Calculated properties

monoclinic Ge2 O3 Zn1 in C2/m
functional: DFT-LDA
remark: doubtful
electron effective mass: 0.79 m₀

Li2CoRhO4 in C2/m
functional: SCAN
remark: doubtful: it includes the strain energy of another functional's geometry
enthalpy of formation: -1.71 eV/atom

tetragonal Nb1 O6 Pb2 Zr1 in P4/mmm
functional: SevenNet-0 (machine-learned potential)
frequency of the lowest Γ-point optical mode (negative values denote imaginary frequencies): -106.8 cm-1

PbS, sheet
functional: HSE06 hybrid DFT
remark: doubtful
CBM depth below vacuum: 4.60 eV

orthorhombic In4 La1 Ni2 in Pnma
functional: GGA-PBE
net magnetic moment μ: 0.00 μB/atom

monoclinic Hf1 Pt1 S4 in P2/m, -1.6% uniaxial strain along [001]
functional: DFT-LDA
calculated minimum direct band gap: 0.780 eV

orthorhombic Co1 F4 Fe1 in Cmmm, -1.6% uniaxial strain along [010]
functional: GGA-PBE
remark: doubtful
unit-cell edge length a: 6.680 angstrom
cell length c: 3.277 angstrom
mean NN distance: 2.013 angstrom
min. Fe–1NN distance: 2.010 angstrom
longest center-to-vertex distance in the Fe coordination polyhedron: 2.107 angstrom

B2 VFe
functional: PET-OMat-S (machine-learned potential)
shear modulus (VRH average): 54.61 GPa
VRH Young's modulus: 150.6 GPa
c11: 252.7 GPa
c12: 184.2 GPa
c44: 74.68 GPa
experiment: shear modulus 65.6 GPa (ultrasonic pulse-echo)

cubic Cd1 O4 Sc2 in Fd-3m
functional: r2SCAN meta-GGA
mean atomic volume: 13.1 Å^3/atom

TiO2 in P3221
functional: rSCAN
calculated minimum direct band gap: 3.851 eV
experiment: TiO2 (anatase, I41/amd): smallest direct gap 3.5 eV

TiMoN in Imma, -0.5% uniaxial strain along [010]
functional: PET-OMAD-S (machine-learned potential)
strain energy: 0.303 meV atom⁻¹
σ (uniaxial, tension positive): -1.674 GPa

dhcp Ag, started as P63/mmc
functional: GGA-PBEsol
resistivity–mean free path product in the basal plane: 8.398 10⁻¹⁶ Ω m²
c-axis resistivity–mean free path product: 8.757 10⁻¹⁶ Ω m²